First-principles data

formula & symmetry & system & measured & method & remark & highest-frequency Γ mode without LO–TO splitting [1/cm] \\
\hline
V$_7$Cr & I4/mmm, #139 & - & - & PET-OMat-S (machine-learned potential) & without LO-TO splitting & 275 \\
La$_4$Sc & R-3m, #166 & pressure: 2 GPa & - & PET-MAD-S 1.6 (machine-learned potential) & without LO-TO splitting & 141 \\
Ga2Al3P4As & Imm2 & at 2 GPa & - & HSE06 hybrid DFT & without LO-TO splitting & 481 \\
orthorhombic antimony selenide & - & - & highest zone-centre phonon = 213.3 cm⁻¹ (orthorhombic Pbnm, single crystal, Raman spectroscopy) & HSE06+D3 & without LO-TO splitting & 241 \\
MnPd5 & P4/mmm & - & - & DFT (PBEsol) & not the ground state; without LO-TO splitting & 256 \\
LiCuSc$_2$Se$_4$ & I-42m, #121 & - & - & DFT-LDA & without LO-TO splitting & 341 \\
V6RuMo & P4/mmm & - & - & DFT (PBEsol) & without LO-TO splitting & 317 \\
BeMg$_2$O$_3$ & Imm2, #44 & - & - & PET-OMat-S (machine-learned potential) & without LO-TO splitting & 720 \\
Ba$_2$RuRhGe$_2$ & P-4m2, #115 & uniaxial [100] strain of -0.5% & - & DFT (PBEsol) & without LO-TO splitting & 260 \\
In$_3$NAs$_2$ & P3m1, #156 & +2% biaxial strain in (10-10), no Poisson relaxation & - & r2SCAN meta-GGA & without LO-TO splitting & 476 \\
tungsten triselenide & Pm-3m, #221 & - & - & PET-OMAD-S (machine-learned potential) & without LO-TO splitting & 250 \\
HfIrCu & Cmcm, #63 & under biaxial strain of -0.75% in the (010) plane & - & DFT (PBEsol) & without LO-TO splitting & 250 \\
Sr$_2$IrRhN$_2$ & Pmmm, #47 & - & - & HISS & without LO-TO splitting & 869 \\
Hf$_4$N & Pm-3m, #221 & uniaxial [001] strain of -2.25% & - & HSE03 & without LO-TO splitting & 529 \\
GaIn$_4$P$_2$As$_3$ & Imm2, #44 & under biaxial strain of +1% in the (001) plane & - & SevenNet-l3i5+D3(BJ) (machine-learned potential) & without LO-TO splitting & 332 \\
In3SeS & P2/m & - & - & DFT (PBEsol) & without LO-TO splitting & 197 \\
Ag$_2$CdSiSe$_3$Te & Cm, #8 & under biaxial strain of +1.5% in the (100) plane & - & PET-OMAD-S (machine-learned potential) & without LO-TO splitting & 381 \\
chalcopyrite silver gallium selenide & - & pressure: 3 GPa & AgGaSe2 (I-42d) at ambient pressure: highest zone-centre phonon = 252.1 cm⁻¹ (polarised infrared spectroscopy) & r2SCAN meta-GGA & without LO-TO splitting & 260 \\
CdFe$_2$SiP & I4mm, #107 & - & - & DFT (PBEsol) & without LO-TO splitting & 490 \\
WPt$_2$Cu & P4/mmm, #123 & +1.5% biaxial strain in (100), no Poisson relaxation & - & DFT (PBEsol) & without LO-TO splitting & 199 \\
Sc$_2$GeMoO$_8$ & I-4, #82 & - & - & PET-MAD-S 1.6 (machine-learned potential) & without LO-TO splitting & 843 \\
black P & Cmce & -0.75% uniaxial strain along [100] & unstrained P (orthorhombic A17 black phosphorus, Cmce): highest zone-centre phonon = 467 cm⁻¹ (Raman) & HSE06+D3(BJ) & without LO-TO splitting & 499 \\
TiCoSi & Pnma, #62 & - & - & PET-OMAD-S (machine-learned potential) & without LO-TO splitting & 450 \\
Ca$_2$CoO$_3$ & Immm, #71 & - & - & r2SCAN meta-GGA & without LO-TO splitting & 725 \\
Y$_4$Pd$_3$PtBi$_4$ & P-43m, #215 & - & - & HSE06 hybrid DFT & without LO-TO splitting & 174 \\
ordered YAs$_{0.75}$Sb$_{0.25}$ & Cmmm, #65 & - & - & PET-OMat-S (machine-learned potential) & without LO-TO splitting & 201 \\
NbWRu6Si4 & I4/mmm & at 4 GPa & - & r2SCAN meta-GGA & without LO-TO splitting & 434 \\
YAsTe & P4/nmm & at 1.5 GPa & - & HSE06 hybrid DFT & without LO-TO splitting & 191 \\
Ti$_2$Ru$_3$P$_2$ & R3m, #160 & - & - & DFT (PBEsol) & without LO-TO splitting & 329 \\
Au3PS4 & P-43m & - & - & DFT (PBEsol) & without LO-TO splitting & 402 \\
Mg$_2$IrSi$_2$ & P4/mbm, #127 & - & - & DFT (PBEsol) & without LO-TO splitting & 467 \\
CaScCu$_2$Pb$_2$ & P-3m1, #164 & - & - & HSE06 hybrid DFT & without LO-TO splitting & 212 \\